Computed values

Crystal & Space group & experimental value & Functional & Mean atomic volume [A^3/atom] \\
\hline
ScMgS2 & R-3m, No. 166 & - & PET-OMat-S (machine-learned potential) & 17.8 \\
Na4KI5 & Immm, No. 71 & - & r2SCAN+D3(BJ)-ATM & 35.0 \\
Ti2Hf3Sc3N8 & R-3m, No. 166 & - & GGA-PBEsol & 10.8 \\
CaCs4F5 & I4/m, No. 87 & - & r2SCAN+SOC & 28.9 \\
Ga4Ca & Fmmm, No. 69 & - & PET-MAD-S 1.6 (machine-learned potential) & 19.9 \\
NiRuTi2Ge2 & Pmn2_1, No. 31 & - & PET-OMat-S (machine-learned potential) & 14.8 \\
Ni5Ta & P2/m, No. 10 & - & HSE06 & 11.5 \\
Ta4Mg2Se3S5 & Pm, No. 6 & - & PET-MAD-S 1.6+D3(BJ) (machine-learned potential) & 18.8 \\
Sn2ReWS6Se2 & Cm & - & BEEF-vdW & 23.7 \\
barium zirconium oxide & R-3, No. 148 & BaZrO3 (Pm-3m): volume 14.73 Å³/atom (diffraction) & r²SCAN & 16.4 \\
PtRu4Sc5 & P4/mmm, No. 123 & - & GGA-PBEsol & 16.1 \\
Al2InNi3 & P4/mmm, No. 123 & - & GGA-PBEsol & 12.8 \\
PtPd2CoSe6 & R-3, No. 148 & - & PET-OMat-S (machine-learned potential) & 20.0 \\
Pb5Sn3Cu4 & P-43m, No. 215 & - & HSE06 & 24.4 \\
Mn3BaAs3 & P6_3/m, No. 176 & - & GGA-PBEsol & 18.9 \\
GaCdZnLiSe4 & I-4, No. 82 & - & r²SCAN & 24.5 \\